Calculations on the Mg-Zr-Ru-Rh compound MgZrRuRh (space group P-42m) with r²SCAN+rVV10 yield a ΔE_f of -0.58 eV per atom.

With vdW-DF, we obtain for Sr2CaGa2As4 (strontium calcium gallium arsenide) (space group C2/m) (in the unit cell of Sr2CaIn2As4) an electronic DOS in a window of about ±0.2 eV centered on the Fermi energy of 0.074 states/eV per atom.

With DFT (PBEsol), we obtain for GdAgAl4Ge2 (space group R-3m) a ΔE_f of -0.31 eV per atom.

With PET-OMat-S (machine-learned potential), we obtain for Sc2InS (scandium indium sulfide) (space group P63/mmc) an elastic stiffness c44 of 45.64 GPa, a Voigt-Reuss-Hill Poisson ratio ν_VRH of 0.297, a longitudinal sound speed in the polycrystalline material of 5.007 km/s, a S-wave velocity of the polycrystalline material of 2.691 km/s and an elastic-constant Debye temperature T_D of 323.2 K.

With r²SCAN+rVV10, we obtain for C4H6Cl10Si4 (space group P-1) (2 GPa) a reciprocal of the direction-averaged inverse hole effective mass of 1.772 m₀.

Calculations on Pt2S6SeTa2Te (space group Cm) with r2SCAN meta-GGA yield an electronic DOS in a window of about ±0.4 eV centered on the Fermi energy of 0.334 states/eV per atom.

Calculations on ordered Ta0.625Nb0.375N (space group Amm2) with DFT (PBEsol) yield an elastic-constant Debye temperature T_D of 629.7 K.

Calculations on the Ag-Pt compound Ag4Pt (space group R-3m) with DFT (PBEsol) yield an electronic DOS in a window of about ±0.2 eV centered on the Fermi energy of 0.307 states/eV per atom, a G_VRH of 43.49 GPa, a Hill-averaged Young's modulus of 118.8 GPa, an elastic stiffness c11 of 233.5 GPa, an elastic stiffness c12 of 121.9 GPa and an elastic stiffness c13 of 100.5 GPa.

With r²SCAN+D3(BJ), we obtain for F2O3Te2 (space group P-1) (under uniaxial strain of +3.6% in the [100] direction, other dimensions fixed) a median energy of optical excitations of 7.404 eV, a total energy per atom referenced to zero strain of 1.626 meV atom⁻¹ and a σ_uniaxial (tensile > 0) of 1.482 GPa.

Calculations on La3NbO7 (lanthanum niobium oxide) (space group Pnma) with r2SCAN meta-GGA yield an ε_s of 31.9.

Calculations on F2I4Na2Pb (space group I4/mmm) with HSE06 hybrid DFT yield an electron band mass of 0.34 m₀.

With HSE06 hybrid DFT, we obtain for keatite (SiO2) (space group P43212) (+2.4% shear strain between [001] and [110]) a calculated lowest direct band-gap energy E_dir of 7.495 eV. Experiment gives unstrained SiO2 (P42/mnm) an optical gap of 8.75 eV (single crystal, 290 K, optical absorption threshold).

Calculations on Hg2SSe3Zn2 (space group P3m1) with PET-MAD-S 1.6 (machine-learned potential) yield a softest optical mode frequency at q = 0 (negative if unstable) of 23.61 cm⁻¹.

Calculations on the Ni-Ag-Cu-Al compound Ni3AgCu2Al2 (space group Pmmm) with MACE-MPA-0 (machine-learned potential) yield a bulk modulus B_0 of 151 GPa.

Calculations on NiOBr (space group Pmmn) (on the lattice of TiOBr) with r²SCAN+rVV10 yield an electronic DOS in a window of about ±0.2 eV centered on the Fermi energy of 0.433 states/eV per atom, a spin polarisation of the electronic states near the Fermi level of 98.03 %, a G_VRH of 18.25 GPa, a Hill-averaged Young's modulus of 42.35 GPa, a highest spin magnetic moment among all atomic sites of 1.081 μ_B and a Voigt-Reuss-Hill Poisson ratio ν_VRH of 0.160.

With DFT (PBEsol), we obtain for the Sc-Pt-Li compound Sc5Pt4Li (space group P4/mmm) ((001) in-plane biaxial strain of -1.6%) (remark: doubtful) a total energy per atom referenced to zero strain of 6.940 meV atom⁻¹.

With HSE06 hybrid DFT, we obtain for Ge3Si3N8 (space group C2) (on the lattice of Sn3Si3N8) a calculated lowest direct band-gap energy E_dir of 2.918 eV.

With MACE-MPA-0 (machine-learned potential), we obtain for Co3Si (space group P63/mmc) (+1.5% uniaxial strain along [1-100]) a total energy per atom referenced to zero strain of 1.442 meV atom⁻¹ and a σ_uniaxial (tensile > 0) of 2.875 GPa.

With SCAN, we obtain for Al7As8Sb (space group Pmm2) a calculated E_g of 0.00 eV.

Calculations on As4SO7 (space group P-1) (on the lattice of P4SO7) with r²SCAN+D3(BJ) yield an electron band mass of 1.12 m₀.

With HSE06 hybrid DFT, we obtain for the W-Ta-Mo-Al compound W3Ta2MoAl2 (space group Pm) an electronic DOS in a window of about ±0.2 eV centered on the Fermi energy of 0.327 states/eV per atom.

Calculations on Li2MgSnS4 (space group I-4) with HSE06 hybrid DFT yield a calculated lowest direct band-gap energy E_dir of 3.712 eV.

With r2SCAN meta-GGA, we obtain for Y2AgGe6 (yttrium silver germanide) (space group Amm2) a crystal density of 6.521 g/cm3, a ⟨d_NN⟩ of 2.598 Å, a lattice parameter a of 4.112 Å, a lattice constant b of 4.037 Å, a lattice parameter c of 22.13 Å and a mean distance between the silver site and the 5 closest atoms of 2.547 Å.

With DFT (PBEsol), we obtain for B2O6PtSr (space group R-3) an ε_s of 8.7.